[PET-OMat-S (machine-learned potential)] NiAs-type ZrTe: cell volume per atom = 24.1 Å^3/atom [expt.: volume = 22.75 Å³/atom (diffraction)]
[HLE16] triclinic copper niobium oxide (CuNb₂O₆) (P1̄, triclinic), (100) face, 3.6 Å film (remark: not the ground state): electron affinity = 7.92 eV
[PBEsol+DMFT] orthorhombic strontium rhodium nickel antimonide (Sr₂Rh₄NiSb₃) (C222, orthorhombic): maximum long-time d-shell magnetic moment in the paramagnetic phase = 0.432 Bohr magnetons, largest instantaneous d-shell magnetic moment = 1.157 Bohr magnetons
[r²SCAN+SOC] rhombohedral titanium tantalum carbide (Ti₇TaC₄) (R3m, rhombohedral), point defect V_{C}[0] (next to 6 Ti), 24-atom cell, from the pure elements (remark: doubtful: it includes the strain energy of another functional's geometry): E_f = 3.23 eV